Pb$_{3}$HfTi$_{2}$O$_{9}$ [P-3m1, trigonal] by DFT (PBEsol) → formation enthalpy -2.5 eV per atom
matlockite-type SrFCl [P4/nmm] by PET-MAD-S 1.6+D3(BJ) (machine-learned potential) → atomic volume 20 Å^3/atom [lab value: volume = 19.74 Å³/atom (diffraction)]
TiSiO$_{4}$ [Cmmm, orthorhombic], lattice parameters set to SnSiO$_{4}$ values by DFT (PBEsol) → harmonic average of the effective mass of holes over crystal directions 1.680 m_e
HfS$_{2}$, isolated sheet, +2% uniaxial strain along the shortest lattice vector, other dimensions fixed by HSEsol → calculated band-gap energy 2.1 eV
cubic antiperovskite Fe$_{3}$ZnC, biaxial ε$_{∥}$ = -0.8%, (001) plane by r2SCAN meta-GGA → total magnetic moment per atom 1.3 μB per atom
TaCrN$_{2}$ [Imm2, orthorhombic] by DFT (PBEsol) → formation enthalpy -1.0 eV per atom
Nb$_{2}$CO [P3m1, trigonal], lattice parameters set to Nb$_{2}$CN values by r2SCAN meta-GGA → N(E) within ~0.2 eV of E$_{F}$ 0.311 states/eV per atom, mean Fermi speed 2.771 10⁵ m/s
ordered In$_{0.25}$Ga$_{0.25}$Al$_{0.5}$Sb [Pm, monoclinic], uniaxial [001] strain of -1% by DFT (PBEsol) (remark: doubtful: the gap is so narrow that the bands may be inverted) → harmonic average of the effective mass of holes over crystal directions 0.088 m_e
NbO$_{2}$F [P4/mmm, tetragonal] by CHGNet 0.3.0 (machine-learned potential) → atomic volume 16 Å^3/atom
TaW2CN2 [P3m1] by DFT-LDA (remark: doubtful: it includes the strain energy of another functional's geometry) → formation enthalpy -0.7 eV per atom
AgInCr2O8 [I-4], +1.6% biaxial strain in the (001) plane by optB88-vdW (remark: doubtful) → calculated smallest direct gap 0.610 eV
ordered MoGe$_{0.5}$Si$_{1.5}$ [Aem2, orthorhombic] by PET-OMAD-S (machine-learned potential) → lowest ω$_{opt}$(Γ) (< 0 if imaginary) 135.7 cm⁻¹